SnSiC2 (space group P3m1) | MACE-MPA-0 (machine-learned potential) | lowest optical phonon at the zone centre (negative if imaginary): 73.19 cm⁻¹
WTe2 (space group Pmn21), -3.6% biaxial strain in the (001) plane | rev-vdW-DF2 | density of states within about 0.4 eV of the Fermi level: 0.269 states/eV per atom | energy relative to the unstrained cell: 38.69 meV/atom | mean in-plane stress, positive in tension: -7.053 GPa
W2RhCo5 (space group Amm2), +3% (100) biaxial strain, out-of-plane dimension fixed | DFT-PBEsol | mean distance to the nearest neighbour: 2.531 Å | shortest distance from W to its first shell of neighbours: 2.522 Å | longest distance from W to its first shell of neighbours: 2.746 Å
fcc Ir (space group Fm-3m) | DFT-PBE | density of states within about 0.2 eV of the Fermi level: 0.966 states/eV per atom | mean Fermi velocity: 7.552 10⁵ m/s | shear modulus (Hill average): 219.5 GPa | Young's modulus (Hill average): 544.5 GPa | elastic constant C11: 584.6 GPa | elastic constant C12: 232.3 GPa; vs lab value: shear modulus 210 GPa (fcc, 293 K), Young's modulus 510 GPa (in tension), C11 599.47 GPa (single crystal, 298 K), C12 242 GPa (single crystal, 300 K)
Zr2SnSiO8 (space group I-4m2) | DFT-PBE | volume: 12 Å³ per atom
GaAl3AsSb3 (space group Cm), +2% biaxial strain in the (100) plane, other dimensions held | HSE06@PBE | calculated smallest direct gap: 0.774 eV
CoNi2Al3 (space group C2/m) | DFT-PBE | density of states within about 0.4 eV of the Fermi level: 0.614 states/eV per atom | energy relative to the P21/m order: 8.854 meV/atom
Nb2CS (space group P6_3/mmc), at the lattice parameters of Zr2CS | DFT-PBE | density of states within about 0.2 eV of the Fermi level: 0.480 states/eV per atom